{"formula": "Zn4S3Se", "sg": "No. 156", "xc": "HSE06@PBE", "calculated direct gap Eg,dir [eV]": 2.470}
{"formula": "fluorite-type lutetium dihydride", "xc": "DFT-r2SCAN", "minimum optical phonon frequency ω_min at the Γ point (imaginary modes negative) [cm-1]": 976.9}
{"formula": "Cd4S3Se", "sg": "P3m1", "case": "-0.5% biaxial strain in the (0001) plane", "xc": "DFT-PBE", "minimum optical phonon frequency ω_min at the Γ point (imaginary modes negative) [cm-1]": 30.67}
{"formula": "sodium metaniobate", "sg": "No. 160", "case": "+2.4% biaxial strain parallel to (0001)", "xc": "DFT-r2SCAN", "strain energy Es [meV/atom]": 11.66, "avg. in-plane stress (+ = tension) [GPa]": 6.199}
{"formula": "SnSi3C4", "sg": "No. 215", "case": "under uniaxial strain of +0.5% in the [111] direction", "xc": "GFN1-xTB (tight binding)", "calculated direct gap Eg,dir [eV]": 2.094}
{"formula": "SnSi5C6", "sg": "No. 156", "case": "-1.5% biaxial strain parallel to (0001)", "xc": "PET-OMat-S (machine-learned potential)", "cell volume per atom [Å3/atom]": 11}
{"formula": "lanthanum yttriate", "sg": "No. 156", "xc": "DFT-PBEsol", "ρ [g cm⁻³]": 6.263, "average nearest-neighbor distance [Å]": 2.308, "a [Å]": 3.779, "length of lattice vector c [Å]": 5.912, "mean distance between the yttrium site and the 4 closest atoms [Å]": 2.221}
{"formula": "Al3As2Sb", "sg": "No. 44", "case": "-2% biaxial strain parallel to (001)", "xc": "HSE06@PBE", "calculated direct gap Eg,dir [eV]": 1.593}
{"formula": "NbSbBr", "sg": "No. 187", "xc": "rev-vdW-DF2", "a [Å]": 3.301, "length of lattice vector c [Å]": 14.96, "ρ [g cm⁻³]": 6.928, "average nearest-neighbor distance [Å]": 2.792, "shortest bond length from Br to its first coordination sphere [Å]": 2.681, "longest center-to-vertex distance in the Br coordination polyhedron [Å]": 2.681}
{"formula": "B19 TiPt", "sg": "Pmma", "xc": "WC", "DOS near EF (about ±0.2 eV) [states/eV per atom]": 1.013, "mean carrier speed at the Fermi energy [10⁵ m/s]": 3.384}
{"formula": "MoNbAl6", "sg": "No. 12", "case": "at p = 8 GPa", "xc": "DFT-PBEsol", "a [Å]": 9.083, "unit-cell parameter b [Å]": 3.773, "length of lattice vector c [Å]": 7.402, "ρ [g cm⁻³]": 5.029, "average nearest-neighbor distance [Å]": 2.632, "mean distance between the molybdenum site and the 12 closest atoms [Å]": 2.732}
{"formula": "Ga2GeSiO7", "sg": "Cm", "case": "on the lattice of In2GeSiO7", "xc": "PBEsol0", "calculated direct gap Eg,dir [eV]": 3.749}
{"formula": "scheelite-type AgTcO4", "sg": "I41/a", "case": "+2% uniaxial strain along [001]", "experiment": "unstrained AgTcO4 (I41/a): volume 13.84 Å³/atom (100 K, diffraction)", "xc": "DFT-PBE", "cell volume per atom [Å3/atom]": 15}
{"formula": "TiNiSi", "sg": "No. 189", "experiment": "TiNiSi (Pnma): volume 13.19 Å³/atom (diffraction)", "xc": "DFT-PBEsol", "cell volume per atom [Å3/atom]": 13}
{"formula": "Na2LiF3", "sg": "P-3m1", "xc": "GW (G0W0@PBE)", "calculated direct gap Eg,dir [eV]": 10.84}
{"formula": "FePtAuNi", "sg": "No. 47", "case": "at p = 4 GPa", "xc": "DFT-PBE", "a [Å]": 3.682, "unit-cell parameter b [Å]": 3.820, "length of lattice vector c [Å]": 3.960, "ρ [g cm⁻³]": 15.10, "average nearest-neighbor distance [Å]": 2.653, "shortest bond length from Ni to its first coordination sphere [Å]": 2.653}